DFT results

formula  space group  case  method  remark  result  expt.
In2Al3PAs4  I-4m2  at 6 GPa  r²SCAN  -  unit cell dimension a 4.006 angstrom; unit-cell edge length c 28.30 angstrom; ρ 4.688 g cm⁻³; avg. NN distance r_NN 2.421 angstrom; shortest center-to-vertex distance in the In coordination polyhedron 2.552 angstrom; longest In bond length in the first coordination shell 2.554 angstrom  -
Cd2Mg2Se3Te  Pm, monoclinic  -  r²SCAN  -  unit cell dimension a 7.091 angstrom; lattice parameter b 4.359 angstrom; unit-cell edge length c 7.542 angstrom; ρ 4.544 g cm⁻³; avg. NN distance r_NN 2.638 angstrom; angle between the a and c axes of the conventional cell 90.02 degrees  -
RbCsH2Cl4  I422, tetragonal  -  r²SCAN  -  unit cell dimension a 7.243 angstrom; unit-cell edge length c 8.682 angstrom; ρ 2.641 g cm⁻³; avg. NN distance r_NN 2.043 angstrom  -
Zn2CdMg2Se5  R3m, rhombohedral  -  r²SCAN  -  unit cell dimension a 4.144 angstrom; unit-cell edge length c 51.05 angstrom; ρ 4.505 g cm⁻³; avg. NN distance r_NN 2.514 angstrom; shortest center-to-vertex distance in the Se coordination polyhedron 2.449 angstrom; longest Se bond length in the first coordination shell 2.641 angstrom  -
MoFr2OI5  I4mm, tetragonal  uniaxial [110] strain of -1.5%  HSE06  not the ground state  unit cell dimension a 8.307 angstrom; unit-cell edge length c 11.82 angstrom; ρ 4.855 g cm⁻³; avg. NN distance r_NN 2.859 angstrom; shortest center-to-vertex distance in the Fr coordination polyhedron 4.144 angstrom; longest Fr bond length in the first coordination shell 4.284 angstrom  -
Ga3BP4  Pmm2  -  r²SCAN  -  unit cell dimension a 3.672 angstrom; lattice parameter b 7.390 angstrom; unit-cell edge length c 5.265 angstrom; ρ 3.997 g cm⁻³; avg. NN distance r_NN 2.176 angstrom  -
Cu2BeCl4  I-42m, tetragonal  -  HSE06  -  unit cell dimension a 5.520 angstrom; unit-cell edge length c 9.701 angstrom; ρ 3.122 g cm⁻³; avg. NN distance r_NN 2.122 angstrom; shortest center-to-vertex distance in the Cl coordination polyhedron 2.028 angstrom; longest Cl bond length in the first coordination shell 2.357 angstrom  -
yavapaiite-type ZrBaP2O8  -  -  r²SCAN  -  unit cell dimension a 8.563 angstrom; lattice parameter b 5.334 angstrom; unit-cell edge length c 7.911 angstrom; ρ 3.853 g cm⁻³; avg. NN distance r_NN 1.681 angstrom; angle between the a and c axes of the conventional cell 93.40 degrees  a = 8.563, b = 5.308, c = 7.896 Å (298 K, powder X-ray diffraction, on the paper's own axes)
Sc2GaAlN4  P2/m  -  r²SCAN  -  unit cell dimension a 5.253 angstrom; lattice parameter b 3.079 angstrom; unit-cell edge length c 5.338 angstrom; ρ 4.962 g cm⁻³; avg. NN distance r_NN 2.131 angstrom; angle between the a and c axes of the conventional cell 109.8 degrees  -
ZnGaFe4  P-1, triclinic  -  r²SCAN  -  unit cell dimension a 4.092 angstrom; lattice parameter b 4.825 angstrom; unit-cell edge length c 4.803 angstrom; ρ 8.140 g cm⁻³; avg. NN distance r_NN 2.480 angstrom; avg. distance from Zn to its 14 NNs 2.670 angstrom  -
zinc-blende gallium nitride  -  uniaxial [111] strain of +1.5%  r²SCAN  -  unit cell dimension a 4.521 angstrom; ρ 6.018 g cm⁻³; avg. NN distance r_NN 1.955 angstrom; shortest center-to-vertex distance in the Ga coordination polyhedron 1.955 angstrom; longest Ga bond length in the first coordination shell 1.968 angstrom; mean ε_trans -0.249 %  unstrained GaN (zincblende, F-43m): a = 4.5 Å (298 K), density = 6.095 g/cm³
YSe2  C2/m  -  PBEsol  -  unit cell dimension a 9.299 angstrom; lattice parameter b 4.408 angstrom; unit-cell edge length c 7.531 angstrom; ρ 5.337 g cm⁻³; avg. NN distance r_NN 2.672 angstrom; avg. distance from Y to its 8 NNs 3.068 angstrom  -
KNaTl2I4  P2/m  -1.5% uniaxial strain along [100]  r²SCAN  -  unit cell dimension a 8.334 angstrom; lattice parameter b 4.894 angstrom; unit-cell edge length c 8.623 angstrom; ρ 4.892 g cm⁻³; avg. NN distance r_NN 3.398 angstrom; shortest center-to-vertex distance in the Na coordination polyhedron 3.324 angstrom  -
CuAlGaS3Br  Cm  -  r²SCAN  -  unit cell dimension a 12.46 angstrom; lattice parameter b 3.694 angstrom; unit-cell edge length c 6.644 angstrom; ρ 3.698 g cm⁻³; avg. NN distance r_NN 2.264 angstrom; angle between the a and c axes of the conventional cell 98.97 degrees  -
CrTi4  I4/m, tetragonal  ε_biax = +1.5% in the (001) plane  PBEsol  -  unit cell dimension a 7.191 angstrom; unit-cell edge length c 3.036 angstrom; ρ 5.150 g cm⁻³; avg. NN distance r_NN 2.553 angstrom; shortest center-to-vertex distance in the Cr coordination polyhedron 2.553 angstrom; longest Cr bond length in the first coordination shell 2.553 angstrom  -
cinnabar-type cadmium telluride  -  uniaxial [1-100] strain of +1%  r²SCAN  -  unit cell dimension a 4.593 angstrom; unit-cell edge length c 10.43 angstrom; ρ 6.314 g cm⁻³; avg. NN distance r_NN 2.872 angstrom; shortest center-to-vertex distance in the Cd coordination polyhedron 2.869 angstrom; longest Cd bond length in the first coordination shell 2.878 angstrom  unstrained CdTe (F-43m): density = 5.86 g/cm³ (300 K)
GaRhS  Pmn21, orthorhombic  uniaxial [010] strain of +1%  HSE06  -  unit cell dimension a 2.896 angstrom; lattice parameter b 5.449 angstrom; unit-cell edge length c 6.125 angstrom; ρ 7.032 g cm⁻³; avg. NN distance r_NN 2.332 angstrom; shortest center-to-vertex distance in the S coordination polyhedron 2.274 angstrom  -
GaAs (gallium arsenide)  -  -  r²SCAN  -  unit cell dimension a 5.668 angstrom; ρ 5.276 g cm⁻³; avg. NN distance r_NN 2.454 angstrom; avg. distance from As to its 4 NNs 2.454 angstrom  a = 5.65 Å (zincblende, 298 K), density = 5.32 g/cm³ (semi-insulating)
InAl2NAs2  P3m1  -1% biaxial strain in the (0001) plane  r²SCAN  -  unit cell dimension a 3.820 angstrom; unit-cell edge length c 9.417 angstrom; ρ 4.641 g cm⁻³; avg. NN distance r_NN 2.201 angstrom; shortest center-to-vertex distance in the In coordination polyhedron 2.296 angstrom; longest In bond length in the first coordination shell 2.296 angstrom  -
B19 PtMo  -  ε_biax = -1.6% in the (010) plane  r²SCAN  -  unit cell dimension a 4.404 angstrom; lattice parameter b 2.759 angstrom; unit-cell edge length c 4.875 angstrom; ρ 16.31 g cm⁻³; avg. NN distance r_NN 2.721 angstrom; shortest center-to-vertex distance in the Pt coordination polyhedron 2.726 angstrom  PtMo (Pmma): a = 4.475, b = 2.729, c = 4.914 Å (on the paper's own axes); unstrained PtMo (phase not stated): density = 15.7 g/cm³ (approximate)
OsP4  C2221  -  r²SCAN  -  unit cell dimension a 5.128 angstrom; lattice parameter b 10.66 angstrom; unit-cell edge length c 5.718 angstrom; ρ 6.672 g cm⁻³; avg. NN distance r_NN 2.211 angstrom  OsP4 (r (CdP4 type), P21/c): density = 6.78 g/cm³ (298 K, X-ray density)
In4AlSb5  I-4m2  -  r²SCAN  -  unit cell dimension a 4.589 angstrom; unit-cell edge length c 32.26 angstrom; ρ 5.352 g cm⁻³; avg. NN distance r_NN 2.793 angstrom; shortest center-to-vertex distance in the In coordination polyhedron 2.826 angstrom; longest In bond length in the first coordination shell 2.835 angstrom  -
Nb2Ba2O7  C2/m, monoclinic  uniaxial [010] strain of +1.5%  r²SCAN  -  unit cell dimension a 7.967 angstrom; lattice parameter b 10.66 angstrom; unit-cell edge length c 5.426 angstrom; ρ 4.219 g cm⁻³; avg. NN distance r_NN 1.993 angstrom; shortest center-to-vertex distance in the O coordination polyhedron 1.828 angstrom  -
AuRbSeTe2  C2/c, monoclinic  -  r²SCAN  -  unit cell dimension a 6.918 angstrom; lattice parameter b 12.74 angstrom; unit-cell edge length c 8.317 angstrom; ρ 5.726 g cm⁻³; avg. NN distance r_NN 2.778 angstrom; angle between the a and c axes of the conventional cell 102.7 degrees  -